First-principles data

Mg2NiO3 (space group C2/m) / DFT-HSE06 / calculated minimum direct band gap: 5.42 eV
CsLiZn2Br6 (space group C2/c) / r2SCAN+rVV10 / calculated minimum direct band gap: 4.20 eV
TlYIn2Br6 (space group R3) / DFT-HSE06 / calculated minimum direct band gap: 3.65 eV / calculated SOC-corrected band gap: 3.39 eV / calculated lowest direct energy gap with spin–orbit effects: 3.45 eV
Rb2TeSe2 (space group Cmc21) / GW (G0W0@r2SCAN) / calculated minimum direct band gap: 1.94 eV / VBM quasiparticle weight Z: 0.74 / Z_CBM: 0.76 / calculated SOC-corrected band gap: 1.81 eV / calculated lowest direct energy gap with spin–orbit effects: 1.89 eV
Bi(HSeO3)(SeO3) (space group Cc) / DFT-HSE06 / calculated minimum direct band gap: 4.99 eV / calculated SOC-corrected band gap: 4.05 eV / calculated lowest direct energy gap with spin–orbit effects: 4.24 eV
KNaAmTaO5 (space group P4/nmm) / DFT-HSE06 / calculated minimum direct band gap: 3.72 eV
low tridymite (SiO2) (space group Cc) / DFT-HSE06 / calculated minimum direct band gap: 7.52 eV / calculated SOC-corrected band gap: 7.52 eV [observed: SiO2 (P42/mnm): optical gap 8.75 eV (single crystal, 290 K, optical absorption threshold); SiO2 (amorphous, fused silica): band gap 9.0 eV (298 K)]
La2SF4 (space group R-3m) / DFT-HSE06 / calculated minimum direct band gap: 4.85 eV / calculated SOC-corrected band gap: 4.81 eV
C16H14CdN4O2Se2 (space group P21/c) / DFT-HSE06 / calculated minimum direct band gap: 3.51 eV / calculated SOC-corrected band gap: 3.40 eV
K2Mg(CO3)2 (space group R-3m) / DFT-HSE06 / calculated minimum direct band gap: 6.18 eV / calculated SOC-corrected band gap: 6.18 eV
CuCoAlO4 (space group P4122) / r2SCAN+U / calculated minimum direct band gap: 0.77 eV
Ba3CaCo2O8 (space group P-3m1) / r2SCAN+U / calculated minimum direct band gap: 1.91 eV
NaCr5S8 (space group Cm) / DFT-HSE06 / calculated minimum direct band gap: 2.35 eV
KNaZnTe2 (space group C2/c) / DFT-HSE06 / calculated minimum direct band gap: 2.67 eV / calculated SOC-corrected band gap: 2.48 eV / calculated lowest direct energy gap with spin–orbit effects: 2.48 eV
C14H7N3O6 (space group P2/c) / DFT-HSE06 / calculated minimum direct band gap: 3.33 eV / calculated SOC-corrected band gap: 3.14 eV
KAlP4O12 (space group C2/m) / DFT-r2SCAN / calculated minimum direct band gap: 6.16 eV